First-principles data

At the HSEsol level, Ir2CoPdSi2 (P3m1) shows a density of states within about 0.4 eV of the Fermi level of 0.284 states/eV per atom, a spin polarisation near the Fermi level of -7.79 % and a largest spin moment on one atom of 2.146 μB.
At the hybrid DFT (HSE06) level, Hf5C3P2 (R-3m) shows a volume of 14.6 Å³/atom.
At the hybrid DFT (HSE06) level, LiNbO3-type MnTiO3 shows a calculated smallest direct gap of 3.164 eV and a largest spin moment on one atom of 4.143 μB. Measurements on it find an ordered moment of 3.9 μB (for Mn, 2 K, neutron diffraction).
At the DFT (r2SCAN) level, LaPd4Al2 (I4/mmm) shows a formation energy of -0.88 eV/atom.
At the WC level, CuPTe3 (P4_2/mnm) (remark: doubtful: it includes the strain energy of another functional's geometry) shows a formation energy of 0.10 eV/atom.
According to DFT (LDA), Pb3Mg2Se3S2 (Imm2) (uniaxially strained by +1.5% along [100]) has a calculated band gap of 0.84 eV.
According to DFT (PBEsol), Al5AgCu4 (P4/mmm) (uniaxially strained by -1.2% along [110]) has a density of states within about 0.2 eV of the Fermi level of 0.333 states/eV per atom.
According to EAM (force field), NiPd4Co5 (P3m1) (uniaxially strained by +1% along [1-100]) has an energy relative to the unstrained cell of 0.644 meV/atom and a uniaxial stress, positive in tension of 1.605 GPa.
At the Hartree-Fock level, ordered In0.25Al0.75As0.25Sb0.75 (Amm2) shows a reflectance at 589 nm of 15.37 %, a refractive index at 589 nm of 2.290, an extinction coefficient at 589 nm of 0.000, a refractive index at 193 nm of 2.981 and an extinction coefficient at 193 nm of 0.015.
According to SCAN+rVV10, RbH2I (Pmmn) (remark: doubtful: it relaxed to a cell whose proportions differ from the given one's by over 8%) has a hole mass (harmonic mean over directions) of 1.820 m_e.
According to DFT (LDA), AlRu3Ni4 (Pmmm) (remark: doubtful: it includes the strain energy of another functional's geometry) has a formation energy of -0.07 eV/atom.
According to vdW-DF3-opt1, PtSnTiTe6 (Cm) has a calculated band gap of 0.00 eV.